Computed values

According to PBEsol, the cesium potassium rubidium telluride Cs4K3RbTe4 (space group P-43m, cubic) has a volume of 51.7 Å³ per atom.

At the LDA level, Ca2SiAl (space group Cmcm) shows a formation energy of -0.39 eV per atom.

At the r2SCAN level, the titanium molybdenum tantalum silicide TiMo2TaSi4 (space group Pmm2, orthorhombic) (uniaxial strain ε = +3% along [010]) (remark: without LO-TO splitting) shows a highest zone-center phonon frequency of 398 cm⁻¹.

At the PBEsol level, the Rh-Cu-Al compound RhCu2Al2 (space group Cm, monoclinic) shows a lowest optical phonon at the zone centre (negative if imaginary) of 127.0 cm⁻¹, an electron-phonon coupling constant λ of 0.414 and an electrons' mean free path at 300 K of 7.378 nm.

According to LDA, Hg4S3Te (space group R3m, rhombohedral) has a lowest optical phonon at the zone centre (negative if imaginary) of 15.73 cm⁻¹.

At the HSE06 level, In2BP3 (space group I-4m2, tetragonal) ((001) in-plane biaxial strain of -3.6%) shows a calculated band gap of 0.89 eV.

At the vdW-DF-C09 level, TeSe2 (space group R-3m, rhombohedral) (under biaxial strain of +3% in the (0001) plane, other dimensions fixed) shows an energy relative to the unstrained cell of 15.40 meV/atom and a mean in-plane stress, positive in tension of 2.814 GPa.

At the HSE06 level, HgTlAs3O6 (space group R3, rhombohedral) shows a volume of 19.9 Å³ per atom.

At the r²SCAN+rVV10 level, PtP2O2 (space group R-3m, rhombohedral) (pressure: 3 GPa) shows a volume of 14.7 Å³ per atom.

According to LDA+U, the silver copper aluminum oxide AgCuAl2O4 (space group P-6m2, hexagonal) has a mean electron effective mass of 0.61 electron masses.

According to r²SCAN+D3(BJ)-ATM, c-ZrO2 has a static dielectric constant of 38.4. In the lab, ZrO2 (Fm-3m) shows a static permittivity of 27.2 (cubic).

At the LDA+SOC level, ZnTe (space group F-43m) (+0.5% uniaxial strain along [111]) shows a volume of 27.2 Å³ per atom. As measured, unstrained ZnTe (F-43m) has a volume of 28.22 Å³/atom (diffraction).

According to PET-OMAD-S (machine-learned potential), In2Al2P3As (space group R3m, rhombohedral) ((0001) in-plane biaxial strain of +1.5%) has a volume of 24.0 Å³ per atom.

At the SevenNet-0 (machine-learned potential) level, the vanadium niobium molybdenum phosphide VNbMoP3 (space group R3, rhombohedral) shows a volume of 14.7 Å³ per atom.

At the PBEsol level, the titanium iridium cobalt germanide TiIrCoGe (space group I-4m2, tetragonal) (uniaxial strain ε = -1% along [001]) shows an energy relative to the unstrained cell of 1.072 meV/atom and a uniaxial stress, positive in tension of -2.632 GPa.

At the r2SCAN level, Ba3SrHf2Se4S4 (space group P1, triclinic) (remark: doubtful) shows a mean electron effective mass of 1.45 electron masses.

According to HSE06, ZrSe (space group P63/mmc) (remark: doubtful) has a mean Fermi velocity of 5.357 10⁵ m/s.

According to PET-MAD-S 1.6+D3(BJ) (machine-learned potential), CsK2Rb2F5 (space group C2/m) has a transverse speed of sound in a polycrystal of 1.971 km/s and an elastic Debye temperature of 236.4 K.

At the PBEsol level, Ir2Rh2Cu (space group Cm) (at 20 GPa) (remark: without LO-TO splitting) shows a highest zone-center phonon frequency of 263 cm⁻¹.

According to PET-OMat-S (machine-learned potential), the magnesium cadmium oxide Mg2CdO3 (space group P-3m1, trigonal) (pressure: 4 GPa) has a volume of 10.7 Å³ per atom.

At the r2SCAN level, PbSnSSe (space group R3m) (at 0.5 GPa) shows a volume of 26.8 Å³ per atom.

According to r2SCAN, the nickel palladium silicide Ni3PdSi8 (space group Pm-3m, cubic) has a formation energy of -0.28 eV per atom.

At the MACE-MPA-0 (machine-learned potential) level, CsCoS2 (space group Immm) (-1.2% uniaxial strain along [001]) (remark: doubtful: it relaxed to a cell whose proportions differ from the given one's by over 8%) shows a volume of 27.9 Å³ per atom.

According to MS1, β-Si3N4 (space group P6_3/m, hexagonal) (uniaxial strain ε = -2.25% along [11-20]) has an energy relative to the unstrained cell of 5.883 meV/atom and a uniaxial stress, positive in tension of -7.433 GPa.

According to PBEsol, the mercury zinc selenide Hg4ZnSe5 (space group R3m, rhombohedral) has a volume of 27.7 Å³ per atom.

At the PBEsol level, LiHF (space group C2/m, monoclinic) (remark: without LO-TO splitting) shows a highest zone-center phonon frequency of 4154 cm⁻¹.

At the r2SCAN level, ZnCN2 (space group R-3m, rhombohedral) shows a calculated band gap of 2.51 eV. In experiments on ZnCN2 (I-42d), the band gap is 4.32 eV (indirect gap).

At the r2SCAN level, the titanium nitride Ti3N4 (space group Pnma, orthorhombic) (remark: without LO-TO splitting) shows a highest zone-center phonon frequency of 805 cm⁻¹.

At the LDA+SOC level, YMg2Si2 (space group C2/m) shows a calculated band gap of 0.00 eV.

At the HSE06 level, the Rh-Cd-In compound RhCdIn (space group Imma, orthorhombic) shows a volume of 20.9 Å³ per atom.

According to rev-vdW-DF2, Al2GeO5 (space group Cmcm, orthorhombic) (remark: doubtful: it includes the strain energy of another functional's geometry) has a formation energy of -2.67 eV per atom.

According to PET-MAD-S 1.6 (machine-learned potential), the rubidium aluminum indium iodide RbAlIn2I6 (space group R3, rhombohedral) has a lowest optical phonon at the zone centre (negative if imaginary) of 24.29 cm⁻¹.